[GGA-PBE] L12-ordered PtFe3: V/N = 13 A^3/atom; vs experiment: volume = 14.49 Å³/atom (diffraction)
[revPBE] LuInGa2O6 (Cm, no. 8): V/N = 13 A^3/atom
[r2SCAN+rVV10] TiSeTe (P-6m2): V/N = 25 A^3/atom
[GGA-PBEsol] ThB12 (Fm-3m), -1.2% biaxial strain in the (111) plane: V/N = 8 A^3/atom
[MACE-MPA-0 (machine-learned potential)] ScInO3 (R-3, no. 148), ε_biax = -0.5% in the (0001) plane: V/N = 13 A^3/atom
[DFT-LDA] ordered Sn0.3Si0.7 (R3m, no. 160), ε_biax = +1.5% in the (0001) plane: V/N = 24 A^3/atom
[DFT-LDA] ordered PbI0.25Cl1.75 (Pm, no. 6): V/N = 25 A^3/atom
[GGA-PBE] RuPdGe2 (P21), -2.4% biaxial strain in the (001) plane: V/N = 15 A^3/atom
[r2SCAN meta-GGA] cubic tungstia, uniaxial strain ∥ [111]: +1.2%: V/N = 14 A^3/atom; vs experiment: unstrained WO3 (P21/c): volume = 13.24 Å³/atom (diffraction)
[DFT-LDA] ordered Sn0.5Si1.5GeC (P3m1, no. 156): V/N = 16 A^3/atom
[PET-OMat-S (machine-learned potential)] TiGeO4 (R-3m): V/N = 23 A^3/atom
[TPSS] rock-salt VN (Fm-3m): V/N = 9 A^3/atom; vs experiment: volume = 8.79 Å³/atom (diffraction)
[GGA-PBE] PtZnSn2 (P-3m1, no. 164): V/N = 22 A^3/atom
[GGA-PBE] Pb3S2Se (P-3m1, no. 164): V/N = 29 A^3/atom
[GGA-PBEsol] argentic oxide (P42/mmc, no. 131), ε_biax = -1.6% in the (001) plane: V/N = 14 A^3/atom; vs experiment: unstrained AgO (C2/c): volume = 13.33 Å³/atom (diffraction)
[GGA-PBE] RuNi (P3m1, no. 156): V/N = 13 A^3/atom
[GGA-PBEsol] CdZn6Se3Te4 (R3m), +2% biaxial strain in the (0001) plane: V/N = 27 A^3/atom
[r2SCAN meta-GGA] cubic perovskite barium metatitanate, under 4 GPa pressure, Pm-3m starting geometry: V/N = 12 A^3/atom; vs experiment: BaTiO3 (Pm-3m) at ambient pressure: volume = 12.87 Å³/atom (diffraction)
[GGA-PBE] Ba2ZnBi2 (Ibam, no. 72), ε_biax = -1.5% in the (010) plane: V/N = 38 A^3/atom; vs experiment: unstrained Ba2ZnBi2 (Ibam): volume = 36.96 Å³/atom (200 K, diffraction)
[GGA-PBE] rorisite (CaFCl) (P4/nmm), +3.6% biaxial strain in the (100) plane: V/N = 19 A^3/atom; vs experiment: unstrained CaFCl (P4/nmm): volume = 17.23 Å³/atom (diffraction)
[MACE-MPA-0 (machine-learned potential)] ScPb2TaO6 (Pmm2, no. 25), uniaxial strain ∥ [001]: -1%: V/N = 14 A^3/atom
[GGA-PBEsol] TiNbSiGe (Pmm2, no. 25): V/N = 15 A^3/atom
[SevenNet-0 (machine-learned potential)] Zr3O (P6322, no. 182): V/N = 18 A^3/atom; vs experiment: Zr3O (R-3c): volume = 17.83 Å³/atom (diffraction)
[GGA-PBEsol] ordered Ge1.5Si1.5N4 (P-6, no. 174), uniaxial strain ∥ [0001]: -0.5%: V/N = 11 A^3/atom
[SevenNet-0 (machine-learned potential)] Cu2ZnSiO4 (P-3m1, no. 164): V/N = 11 A^3/atom
[GGA-PBE] PrCuMnBi2 (P4/nmm): V/N = 25 A^3/atom
[PET-OMat-S (machine-learned potential)] CoPt3GeSi3 (Pm, no. 6), uniaxial strain ∥ [100]: +1.5%: V/N = 15 A^3/atom
[GGA-PBEsol] AlB2As3 (P3m1): V/N = 17 A^3/atom
[DFT-LDA] SnSi2 (P6/mmm, no. 191): V/N = 19 A^3/atom
[revPBE+D3(BJ)] trilithium arsenide (P63/mmc, no. 194): V/N = 14 A^3/atom; vs experiment: volume = 16.27 Å³/atom (diffraction)
[DFT-LDA] GeTe3S (Cm, no. 8): V/N = 27 A^3/atom
[PET-OMat-S (machine-learned potential)] MoN (P63/mmc), +1.6% biaxial strain in the (10-10) plane: V/N = 10 A^3/atom; vs experiment: unstrained MoN (P63mc): volume = 10.01 Å³/atom (diffraction)